Compound  Symmetry  System  Method  Remark  Result  observed
hafnium zirconium oxide (Hf<sub>2</sub>ZrO<sub>6</sub>)  P-3m1  -  PBE  doubtful: it includes the strain energy of another functional's geometry  enthalpy of formation -3.36 eV atom⁻¹  -
calcite-type manganese carbonate  -  -  SCAN  -  theoretical minimum vertical band gap 3.420 eV  -
cubic C1 Nd1 Ni3  Pm-3m, no. 221  -  PBEsol  -  unit cell dimension a 3.965 Å; density 8.853 g/cm³; ⟨d<sub>NN</sub>⟩ 2.147 Å; minimum distance from Nd to its nearest neighbors 2.804 Å; largest Nd–ligand distance in the first coordination shell 2.804 Å  -
lead selenide (PbSe)  P6<sub>3</sub>/mmc  -  rev-vdW-DF2  -  enthalpy of formation -0.52 eV atom⁻¹  PbSe (Fm-3m): formation enthalpy = -102.9 kJ/mol (298 K)
Nb2CSi  R-3m  -  SevenNet-0 (machine-learned potential)  -  G<sub>H</sub> 61.68 GPa; Hill Young's modulus E<sub>H</sub> 167.6 GPa; stiffness matrix element C11 261.4 GPa; stiffness matrix element C12 139.4 GPa; stiffness matrix element C13 174.8 GPa; stiffness matrix element C33 289.6 GPa  -
tantalum manganese sulfide (Ta<sub>4</sub>MnS<sub>8</sub>)  P6<sub>3</sub>/mmc  +1.2% equibiaxial strain in (0001)  PBE  -  unit cell dimension a 6.764 Å; length of lattice vector c 12.42 Å; density 6.987 g/cm³; ⟨d<sub>NN</sub>⟩ 2.488 Å; minimum distance from S to its nearest neighbors 2.464 Å; largest S–ligand distance in the first coordination shell 2.514 Å  -
strontium zinc germanide (SrZn<sub>2</sub>Ge<sub>2</sub>)  I4/mmm  -2% equibiaxial strain in (001)  SevenNet-0 (machine-learned potential)  -  E<sub>strain</sub> 2.803 meV/atom; average in-plane stress (tensile positive) -1.074 GPa  -
ordered Ga<sub>1.5</sub>Al<sub>0.5</sub>O<sub>3</sub>  Cm  -1.2% [010] uniaxial strain  PBE  -  cell volume per atom 10.7 Å^3/atom  -
YScInN3  P3m1  -  LDA  doubtful  hole effective mass m<sub>h</sub>* harmonically averaged over directions 0.404 m_0  -
WTiNb2O8  Pm  +0.5% uniaxial strain along [001]  PET-OMat-S (machine-learned potential)  -  cell volume per atom 11.9 Å^3/atom  -
CdSnSeTe  P3m1  on the lattice of CdZnSeTe  r2SCAN  -  average DOS within approximately ±0.2 eV of the Fermi level 0.182 states/eV per atom; average Fermi velocity 5.177 10⁵ m/s  -
RuCo2PdSi8  Pmmm  at 16 GPa  r2SCAN  -  average DOS within approximately ±0.4 eV of the Fermi level 0.246 states/eV per atom  -
Pb2GeSi5  Cmm2  +0.8% uniaxial strain along [001]  PBEsol  doubtful  average DOS within approximately ±0.2 eV of the Fermi level 0.077 states/eV per atom  -
CdTeMoO6  P-421m  +2.4% biaxial strain in the (001) plane, other dimensions held  PBE+D3(BJ)  without LO-TO splitting  highest optical phonon frequency at Γ 933 cm^-1  -
hexagonal chromium disilicide  -  -  r2SCAN  -  G<sub>H</sub> 176.8 GPa; Hill Young's modulus E<sub>H</sub> 418.2 GPa; stiffness matrix element C11 455.4 GPa; stiffness matrix element C12 75.00 GPa; stiffness matrix element C13 115.3 GPa  shear modulus = 147 GPa, Young's modulus = 354.6 GPa, C11 = 372.2 GPa (single crystal), C12 = 45.3 GPa (single crystal), C13 = 82.6 GPa (single crystal)
hafnium tin sulfide (Hf<sub>3</sub>SnS<sub>8</sub>)  -  freestanding sheet  r2SCAN  -  VBM depth below vacuum 6.87 eV  -
cesium lead iodide dibromide (CsPbIBr<sub>2</sub>)  P4/mmm  -  SevenNet-l3i5 (machine-learned potential)  -  enthalpy of formation -1.30 eV atom⁻¹  -
InGa4N5  R3m  +1.5% biaxial strain in the (0001) plane  LDA  -  out-of-plane strain ε<sub>⊥</sub> for the (0001) orientation -0.725 %  -
rubidium hydrogen sulfate (RbHSO<sub>4</sub>)  P2<sub>1</sub>/c  -  MACE-MPA-0 (machine-learned potential)  without LO-TO splitting  highest optical phonon frequency at Γ 2839 cm^-1  -
strontium zirconate (SrZrO<sub>3</sub>)  P4/mmm  lattice parameters set to SrRuO<sub>3</sub> values  PBE  -  ⟨d<sub>NN</sub>⟩ 2.142 Å; ⟨d⟩ from the Zr site to its 6 NNs 1.984 Å  -
Fe-Co-Mn compound FeCoMn<sub>2</sub>  Fm-3m  -  PBEsol  -  magnetic moment 1.74 μB/atom  -
Zn<sub>3</sub>Cd<sub>3</sub>S<sub>5</sub>Te  P3m1  -  PET-OMAD-S (machine-learned potential)  -  G<sub>H</sub> 19.38 GPa; Hill Young's modulus E<sub>H</sub> 52.60 GPa; stiffness matrix element C11 88.72 GPa; stiffness matrix element C12 48.46 GPa; stiffness matrix element C13 41.76 GPa; stiffness matrix element C33 110.3 GPa  -
NaLiTa2O6  Fm-3m  at 2.5 GPa  PBE0@PBE  -  theoretical bandgap 4.82 eV  -
rubidium thorium copper sulfide (RbThCuS<sub>3</sub>)  Cmcm  -  PBEsol  -  cell volume per atom 25.5 Å^3/atom  -
zinc chloride (ZnCl<sub>2</sub>)  Ibam  -  PBEsol  -  m<sub>e</sub>* 0.44 m_0  -
TaSiC2  Pmm2  -  revPBE  -  average DOS within approximately ±0.2 eV of the Fermi level 0.337 states/eV per atom; average Fermi velocity 3.920 10⁵ m/s  -
zinc-blende aluminum antimonide  -  -  LDA  -  G<sub>H</sub> 30.56 GPa; Hill Young's modulus E<sub>H</sub> 77.66 GPa; stiffness matrix element C11 84.47 GPa; stiffness matrix element C12 42.33 GPa; stiffness matrix element C44 39.22 GPa  shear modulus = 31.1 GPa (zincblende, isotropic polycrystal average), Young's modulus = 79.4 GPa (zincblende, isotropic polycrystal average), C11 = 87.69 GPa (single crystal, 298 K), C12 = 44.3 GPa (cubic ZnS structure), C44 = 41.55 GPa (sphalerite, 300 K, ultrasonic wave propagation)
Si2CGe  P-4m2  -3% uniaxial strain along [100]  PBEsol  -  average DOS within approximately ±0.2 eV of the Fermi level 0.173 states/eV per atom; average Fermi velocity 7.358 10⁵ m/s  -
titanium tungsten silicide (Ti<sub>3</sub>WSi<sub>8</sub>)  Amm2  lattice parameters set to Ti<sub>3</sub>WAl<sub>8</sub> values  PBEsol  -  average DOS within approximately ±0.4 eV of the Fermi level 0.696 states/eV per atom  -
L10 CuAu  P4/mmm  -  PBE  -  average DOS within approximately ±0.2 eV of the Fermi level 0.313 states/eV per atom; ħω_p (directional average) 8.248 eV; bare in-plane plasma frequency ω<sub>p</sub>,ab 8.303 eV; c-axis unscreened plasma energy 8.137 eV; direction-averaged ρλ 8.335 10⁻¹⁶ Ω m²; (ρλ)_ab 7.982 10⁻¹⁶ Ω m²  -
BiTaSe4  Cmmm  -  AM05  -  average DOS within approximately ±0.2 eV of the Fermi level 0.231 states/eV per atom  -
lithium thorium nitride (Li<sub>2</sub>ThN<sub>2</sub>)  P-3  at 6 gigapascals  r2SCAN  -  lowest zone-center optical phonon frequency (negative if imaginary) 24.20 cm^-1; direction-averaged optical dielectric constant 6.346; static refractive index n(0) averaged over directions 2.519; birefringence (n<sub>e</sub> − n<sub>o</sub>) -0.370  -